Computed values

When Ti2GaC in R3m is calculated with DFT (PBEsol), the volume is 13 Å³/atom.

When Sc4PdIn3 in P4/mmm is calculated with LAK, the formation energy is -0.6 eV/atom.

We ran r2SCAN+SOC on neutral Mo on the Pt site in Mo2RhPt in P4/mmm (supercell of 32 atoms) and found that its density of states within about 0.4 eV of the Fermi level is 0.680 states/eV per atom.

When Ta3As in I-4 is calculated with HSE06 hybrid DFT (remark: doubtful: it includes the strain energy of another functional's geometry), the formation energy is -0.5 eV/atom.

When a neutral missing Se atom (site 4 of 6) in BaB2SiSe6 in P1 (30-atom simulation cell, with respect to the elemental phases) is calculated with MS1 (remark: doubtful: it includes the strain energy of another functional's geometry), the formation energy is 2.2 eV.

We ran DFT (PBEsol) on a neutral missing Cl atom (2-fold site) in RbAuCl4 (rubidium tetrachloroaurate(III)) in C2/c (supercell of 36 atoms) and found that its computed widest gap near the Fermi level is 0.569 eV and its computed gap between filled and empty levels is 0.569 eV. In the lab, undoped RbAuCl4 (layered ABX4 type, monoclinic, C2/c) shows an optical gap of 2.37 eV (powder absorption spectroscopy).

When the SrCa2Ga2(101) surface in P4/mbm (slab thickness = 7.7 Å) is calculated with v2-sregTM (remark: doubtful), the density of states within about 0.2 eV of the Fermi level is 0.677 states/eV per atom.

When Ir3Si in I4/mcm is calculated with vdW-DF2 (remark: doubtful: it includes the strain energy of another functional's geometry), the formation energy is -0.1 eV/atom. Experimentally, Ir3Si (I4/mcm) has a formation enthalpy of -36.7 kcal/mol (298 K).